At the GGA-PBE level, CuAgNa$_{2}$I$_{4}$ (No. 111) shows a mean electronic relative permittivity of 3.816.
At the PBE0 level, spinel CdIn2O4 (Fd-3m) shows a calculated widest gap near the Fermi level of 3.239 eV and a calculated gap between filled and empty levels of 3.239 eV.
According to r²SCAN, the (111) Cu3Au-type Ni$_{3}$Pt surface (6.3 Å film) (remark: doubtful: it includes the strain energy of another functional's geometry) has a surface energy of 1.85 J/m².
According to GGA-PBE, the (100) Si$_{2}$CGe surface (No. 31) (11.7 Å film) has a surface energy of 0.41 J/m².
At the GGA-PBEsol level, Hg$_{4}$Ca$_{3}$SrBa$_{2}$ (No. 6) shows a formation energy of -0.46 eV per atom.
According to r²SCAN, the (100) surface of PdP2 (C2/c) (8.8 Å film) has a surface energy of 1.11 J/m².
At the PBEsol+D3(BJ) level, the (11$\bar{2}$0) ordered Mg$_{0.5}$Zn$_{0.5}$Te surface (No. 156) (11.0 Å film) shows a calculated smallest direct gap of 2.082 eV.
At the GGA-PBEsol level, Zr$_{2}$GeSi$_{3}$N$_{8}$ (No. 6) shows a mean electronic relative permittivity of 5.863 and a long-wavelength refractive index (mean over directions) of 2.421.
According to rev-vdW-DF2, a sheet of PbSnI6 (R3) (2 layers) has an ionization potential of 6.22 eV.
Experiment gives MnTe (P63mc) a work function of 4.2 eV (film, UPS). According to GGA-PBEsol, the (110) MnTe surface (No. 225) (5.9 Å film) (remark: not the ground state) has a work function of 4.09 eV.
At the PBE+D3(BJ) level, ordered WSe$_{1.75}$Te$_{0.25}$ (No. 156) shows a lattice constant a of 3.303 Å and a lattice constant c of 25.78 Å.
At the HSE06@PBE level, the (100) beta-Ga$_{2}$O$_{3}$ surface (No. 12) (17.9 Å film) shows an ionization potential of 8.37 eV.
According to r²SCAN, the (11-20) surface of MgSnCS (R3m) (3.8 Å film) has an electron affinity of 4.24 eV.
In experiments on the (110) surface of GaP (F-43m), the ionisation energy is 6.01 eV ((110) face). At the revPBE level, the (110) GaP surface (5.8 Å film) shows an ionization potential of 5.38 eV.
According to GGA-PBEsol, the (11$\bar{2}$0) Al$_{2}$InAs$_{3}$ surface (No. 156) (8.2 Å film) has an electron affinity of 4.16 eV.
According to r2SCAN+D3(BJ), ordered W$_{0.5}$Mo$_{0.5}$Se$_{2}$ (No. 59) has a lattice constant a of 3.301 Å, a lattice constant b of 13.04 Å and a lattice constant c of 5.719 Å.
According to PBE+D3(BJ), a sheet of CdTeMoO6 (P-421m) (2 layers) has a mean electron effective mass of 1.11 electron masses.
According to MACE-MPA-0 (machine-learned potential), a sheet of CdI2-type FeBr$_{2}$ (1 layer) (remark: doubtful: it includes the strain energy of another functional's geometry) has a formation energy of -0.56 eV per atom.
According to r²SCAN, the (001) surface of Cd (I4/mmm) (13.0 Å film) has a mean distance to the nearest neighbour of 2.955 Å, a distance between the film's outermost nuclei of 11.57 Å and a shortest distance between two atoms of 2.890 Å.
According to HSE06, the (10$\bar{1}$1) GeS$_{2}$ surface (No. 154) (8.0 Å film) has an electron affinity of 5.29 eV.
As measured, Pd (fcc, Fm-3m) has a mean surface energy of 2.1 J/m². According to vdW-DF-C09, the (110) Pd surface (16.4 Å film) (remark: doubtful: it includes the strain energy of another functional's geometry) has a surface energy of 2.37 J/m².
According to rev-vdW-DF2, the (11$\bar{2}$0) WC-type MoN surface (No. 187) (10.0 Å film) has a density of states within about 0.2 eV of the Fermi level of 0.573 states/eV per atom.
At the GGA-PBEsol level, Co substituting for Si in ordered Si$_{0.5}$Ge$_{0.5}$ (No. 51) (under -1.2% of biaxial strain in the (100) plane ({110} on the underlying cubic axes), 1 in 16) (remark: doubtful) shows a net spin moment of the cell of 0.409 μB and a largest spin moment on one atom of 0.152 μB.
According to GGA-PBEsol, the (100) LaSbTe surface (No. 129) (10.9 Å film) has a work function of 4.34 eV.